Task: estimate the vdW-DF3-opt2 result for SnVZr (P4/nmm).
Answer: mean density of states in a window of roughly ±0.2 eV centred on E_F 0.553 states/eV per atom

Q: What does r²SCAN give for Ga2Y2ScN5 (R3m)?
A: The lowest Γ-point phonon frequency excluding acoustic modes (imaginary reported as negative) is 15.28 cm-1.

Q: What does PBEsol give for Al2RbKS4 (Pm)?
A: The lowest Γ-point phonon frequency excluding acoustic modes (imaginary reported as negative) is 28.73 cm-1, the ε_∞ (isotropic average) is 3.259 and the directionally averaged long-wavelength refractive index is 1.805.

Q: What does PET-OMat-S+D3(BJ) (machine-learned potential) give for In2ScAlN4 (R-3m) (remark: without LO-TO splitting)?
A: The maximum zone-center phonon frequency (no LO-TO splitting) is 643 cm-1.

Q: What does SevenNet-l3i5 (machine-learned potential) give for Ru3MoSi4 (R3)?
A: The single-crystal elastic constant C44 is 52.76 GPa, the ν (Hill average) is 0.324, the polycrystalline longitudinal sound velocity is 5.453 km/s, the transverse wave speed c_T in a polycrystalline solid is 2.784 km/s and the Debye temperature from elastic constants is 388.9 K.

Q: What does PBEsol+DMFT give for Hf2TiS4Se2 (P3m1)?
A: The long-time d-shell moment in the paramagnet (maximum over sites) is 0.044 μB and the largest instantaneous d-electron local moment is 1.437 μB.

Q: What does r²SCAN give for In2Al4P5As (P3m1)?
A: The ρ is 3.474 g/cm3, the nearest-neighbor distance averaged over all atoms is 2.409 Å, the lattice parameter a is 3.995 Å, the c-axis length is 19.62 Å and the mean distance between the arsenic site and the 4 closest atoms is 2.495 Å.

Task: estimate the PBEsol result for BaSnF6 (Fm-3m) (+0.8% biaxial strain in the (001) plane) (remark: without LO-TO splitting).
Answer: maximum zone-center phonon frequency (no LO-TO splitting) 574 cm-1

Task: estimate the PBEsol result for Ta2Tl (I4/mmm) (remark: without LO-TO splitting).
Answer: maximum zone-center phonon frequency (no LO-TO splitting) 155 cm-1

Q: What does rev-vdW-DF2 give for ordered AlP0.4Sb0.6 (R3m)?
A: The theoretical lowest direct bandgap is 0.340 eV.

Q: What does HSE06 give for AuIr5 (P4/mmm) (remark: without LO-TO splitting)?
A: The maximum zone-center phonon frequency (no LO-TO splitting) is 211 cm-1.

Task: estimate the r2SCAN+D3(BJ) result for Sb2Se2Te (R-3m) (shear strain of +4.5% between the [11-20] and [0001] directions) (remark: without LO-TO splitting).
Answer: maximum zone-center phonon frequency (no LO-TO splitting) 197 cm-1

Q: What does HSE06 give for La2Ca3 (R-3m) (at a pressure of 6 GPa)?
A: The theoretical electronic band gap is 0.00 eV.

Task: estimate the PBEsol+DMFT result for RhBaO2 (Cmcm).
Answer: long-time d-shell moment in the paramagnet (maximum over sites) 0.286 μB, largest instantaneous d-electron local moment 1.228 μB and ratio of the quasiparticle effective mass to the band mass 1.520

Q: What does PBEsol give for NbC (columbium carbide) (Pm-3m)?
A: The volume is 13.6 Å³/atom.
When NbC (Fm-3m) is measured, the volume is 11.16 Å³/atom (diffraction).

Q: What does PBEsol give for AlY2InN4 (I-4)?
A: The effective mass of electrons is 0.36 m_0.

Q: What does Stillinger-Weber (force field) give for Hg7Se2Te5 (R3m)?
A: The single-crystal elastic constant C44 is 13.83 GPa, the ν (Hill average) is 0.346, the polycrystalline longitudinal sound velocity is 2.828 km/s, the transverse wave speed c_T in a polycrystalline solid is 1.373 km/s and the Debye temperature from elastic constants is 144.6 K.

Task: estimate the MACE-MPA-0 (machine-learned potential) result for Ni2FeMgC (P4/mmm) (-0.5% axial strain in the [100] direction) (remark: without LO-TO splitting).
Answer: maximum zone-center phonon frequency (no LO-TO splitting) 539 cm-1

Q: What does r²SCAN give for IrMoTa2 (P4/mmm)?
A: The mean density of states in a window of roughly ±0.2 eV centred on E_F is 0.580 states/eV per atom and the mean Fermi velocity ⟨v_F⟩ is 4.946 10⁵ m/s.

Task: estimate the r²SCAN result for RbO2Cl (Cmcm) (ε_biax = -0.5% in the (001) plane).
Answer: E_strain 0.135 meV/atom and average in-plane normal stress (+ tensile, − compressive) -0.218 GPa

Q: What does LDA give for InScS3 (P2_1/m)?
A: The volume is 23.6 Å³/atom.

Q: What does LDA give for NiAs-type PtBi (P63/mmc)?
A: The mean density of states in a window of roughly ±0.4 eV centred on E_F is 0.484 states/eV per atom.

Task: estimate the r²SCAN result for Pt2Ge3S2Se3 (R3m) (at a pressure of 0.5 GPa).
Answer: volume 19.5 Å³/atom

Task: estimate the PBEsol result for B3P2N (P3m1).
Answer: theoretical lowest direct bandgap 0.953 eV

Q: What does r²SCAN give for Zn4Ti2La (I4/mmm)?
A: The ρ is 6.622 g/cm3, the nearest-neighbor distance averaged over all atoms is 2.707 Å, the lattice parameter a is 7.079 Å, the c-axis length is 4.967 Å and the mean distance between the zinc site and the 11 closest atoms is 2.882 Å.

Q: What does BEEF-vdW give for La2IrTe (R-3m) (remark: without LO-TO splitting)?
A: The maximum zone-center phonon frequency (no LO-TO splitting) is 140 cm-1.

Task: estimate the GAM result for La2Zn2AsSbO2 (P4mm) (+0.8% biaxial strain in the (001) plane).
Answer: lowest Γ-point phonon frequency excluding acoustic modes (imaginary reported as negative) 38.14 cm-1

Q: What does r²SCAN give for W2RuN3 (Cm)?
A: The total EPC strength λ is 0.581 and the 300 K electron mean free path is 3.781 nm.

Task: estimate the r²SCAN result for ErKPo2 (P6_3/mmc) (remark: doubtful).
Answer: mean density of states in a window of roughly ±0.2 eV centred on E_F 1.310 states/eV per atom

Task: estimate the PBEsol+DMFT result for Al4Nb2La (I4/mmm).
Answer: long-time d-shell moment in the paramagnet (maximum over sites) 0.150 μB, largest instantaneous d-electron local moment 1.766 μB and ratio of the quasiparticle effective mass to the band mass 1.069

Q: What does r2SCAN+rVV10 give for h-BN (P63/mmc) (at 4 GPa)?
A: The dilatation ΔV/V is -7.116 %.

Q: What does PBEsol give for Sb3Te2 (R-3m)?
A: The lowest Γ-point phonon frequency excluding acoustic modes (imaginary reported as negative) is 50.09 cm-1.